Computed values

AsSI (arsenic sulfoiodide) (#12), using the SbSI cell parameters by r²SCAN+D3(BJ) (remark: without LO-TO splitting) -> highest Γ-point phonon frequency 388 cm-1
Mg3BeSeTe3 (#8) by PBEsol (remark: without LO-TO splitting) -> highest Γ-point phonon frequency 430 cm-1
PdPtCl6 (R-3) by rev-vdW-DF2 (remark: without LO-TO splitting) -> highest Γ-point phonon frequency 303 cm-1
hafnium platinum boride HfPt3B (#221) by MACE-MPA-0 (machine-learned potential) (remark: without LO-TO splitting) -> highest Γ-point phonon frequency 503 cm-1
calcium chromium manganese phosphide CaCrMnP2 (#119), biaxial ε_∥ = -1.5%, (100) plane by PET-OMat-S (machine-learned potential) (remark: without LO-TO splitting) -> highest Γ-point phonon frequency 404 cm-1
ScInGe2O7 (#5) by MACE-MPA-0+D3(BJ) (machine-learned potential) (remark: without LO-TO splitting) -> highest Γ-point phonon frequency 913 cm-1
TiZrSn2P2 (P4mm) by PBEsol (remark: without LO-TO splitting) -> highest Γ-point phonon frequency 300 cm-1
ZnBe3RbPAs2 (#25) by PET-OMAD-S (machine-learned potential) (remark: without LO-TO splitting) -> highest Γ-point phonon frequency 508 cm-1
AlB3As4 (#160), pressurized to 16 GPa by r2SCAN (remark: without LO-TO splitting) -> highest Γ-point phonon frequency 760 cm-1
2H-WS2 (P63/mmc), +6.75% shear strain between [0001] and [1-100] by r²SCAN+D3(BJ) (remark: without LO-TO splitting) -> highest Γ-point phonon frequency 446 cm-1; vs measured: WS2 (P63/mmc): highest zone-centre phonon = 438 cm⁻¹ (at 300 K, by infrared reflectance, on a pressed pellet)
ordered In0.5Ga0.5Sb0.25As0.75 (#156) by r2SCAN (remark: without LO-TO splitting) -> highest Γ-point phonon frequency 256 cm-1
ZrCdGa2 intermetallic (#123) by vdW-DF2 (remark: without LO-TO splitting) -> highest Γ-point phonon frequency 169 cm-1
ordered Sn0.375Si0.125Ge0.5 (#8), pressurized to 0.5 GPa by PBEsol (remark: without LO-TO splitting) -> highest Γ-point phonon frequency 335 cm-1
AlCdSbSe (#160), biaxial ε_∥ = -3%, (0001) plane by HSE06 (remark: without LO-TO splitting) -> highest Γ-point phonon frequency 355 cm-1
SrAu2Sn2 intermetallic (#11) by PBEsol (remark: without LO-TO splitting) -> highest Γ-point phonon frequency 171 cm-1
MgYZnGa intermetallic (#216) by BEEF-vdW (remark: without LO-TO splitting) -> highest Γ-point phonon frequency 207 cm-1
Au3PtGa4 (P4/mmm) by PET-OMat-S (machine-learned potential) (remark: without LO-TO splitting) -> highest Γ-point phonon frequency 187 cm-1
Zn3SnSeTe3 (#160) by PET-OMAD-S (machine-learned potential) (remark: without LO-TO splitting) -> highest Γ-point phonon frequency 186 cm-1
ordered Cs0.5K0.5Li2As0.5P0.5 (#25) by PBEsol+D3(BJ) (remark: without LO-TO splitting) -> highest Γ-point phonon frequency 478 cm-1
ordered Rb0.5Na0.5ScS2 (#187) by PBEsol (remark: without LO-TO splitting) -> highest Γ-point phonon frequency 370 cm-1
PbCl4 (plumbic chloride) (#15) by MACE-MPA-0+D3(BJ) (machine-learned potential) (remark: without LO-TO splitting) -> highest Γ-point phonon frequency 319 cm-1
C2H3AgClN (#11), pressurized to 4.5 GPa by PET-OMat-S+D3(BJ) (machine-learned potential) (remark: without LO-TO splitting) -> highest Γ-point phonon frequency 3068 cm-1
Ta5Al intermetallic (#65) by PBEsol (remark: without LO-TO splitting) -> highest Γ-point phonon frequency 297 cm-1
CuNi4AlP (P4/mmm) by PBEsol (remark: without LO-TO splitting) -> highest Γ-point phonon frequency 397 cm-1
Ga2Al5N7 (R3m) by PBEsol (remark: without LO-TO splitting) -> highest Γ-point phonon frequency 848 cm-1
ordered Cd0.4Zn0.6Se0.2Te0.8 (#160) by PBEsol (remark: without LO-TO splitting) -> highest Γ-point phonon frequency 197 cm-1
copper silver chloride Cu3AgCl4 (#121), biaxial ε_∥ = -1.6%, (001) plane by r2SCAN (remark: without LO-TO splitting) -> highest Γ-point phonon frequency 245 cm-1
InP (indium(III) phosphide) (#136) by GFN1-xTB (tight binding) (remark: without LO-TO splitting) -> highest Γ-point phonon frequency 364 cm-1; vs measured: InP (zinc blende, F-43m): highest zone-centre phonon = 302 cm⁻¹ (confocal micro-Raman)
alpha-ThSi2-type lanthanum digermanide, uniaxially strained by +1.5% along [001], zero transverse strain by r2SCAN (remark: without LO-TO splitting) -> highest Γ-point phonon frequency 196 cm-1
HfSeH2 (#31), uniaxial strain ε = +1% along [100] by PET-OMAD-S (machine-learned potential) (remark: without LO-TO splitting) -> highest Γ-point phonon frequency 1389 cm-1
full-Heusler AlFe2Ta (#225) by PBEsol (remark: without LO-TO splitting) -> highest Γ-point phonon frequency 346 cm-1
PoCl (#12), biaxial ε_∥ = +2.25%, (001) plane by HSE06+D3(BJ) (remark: without LO-TO splitting) -> highest Γ-point phonon frequency 264 cm-1